Computed values

Task: estimate the DFT-HSE06 result for Zn2GeO4 (space group I-42m).
Answer: cell volume per atom 13.3 Å^3/atom
In the lab, Zn2GeO4 (R-3) shows a volume of 13.41 Å³/atom (diffraction).

Task: estimate the DFT-r2SCAN result for cubic F6MgPb (space group Fm-3m).
Answer: cell volume per atom 16.5 Å^3/atom
As measured, F6MgPb (R-3) has a volume of 13.88 Å³/atom (diffraction).